{"compound": "LuRu3C", "space_group": "Cmmm", "system": "neutral carbon interstitial, under +2.4% of biaxial strain in the (110) plane (on the ordered crystal's own axes), 30-atom cell", "method": "PBEsol", "largest host-atom relaxation distance [Å]": 0.223}
{"compound": "C14 TaCo2", "space_group": "P63/mmc", "method": "PET-OMAD-S (machine-learned potential)", "atomic volume [Å³ per atom]": 12.2, "experiment": "TaCo2 (Fd-3m): volume = 12.59 Å³/atom (diffraction)"}
{"compound": "wurtzite aluminum monophosphide", "system": "(10-10) slab, 6.7 Å film", "method": "PBE", "remark": "doubtful: it includes the strain energy of another functional's geometry", "surface energy [J m⁻²]": 0.77}
{"compound": "Ta3NbC4", "space_group": "P-6m2", "method": "r2SCAN", "remark": "doubtful", "average DOS within approximately ±0.4 eV of the Fermi level [states/eV per atom]": 0.379}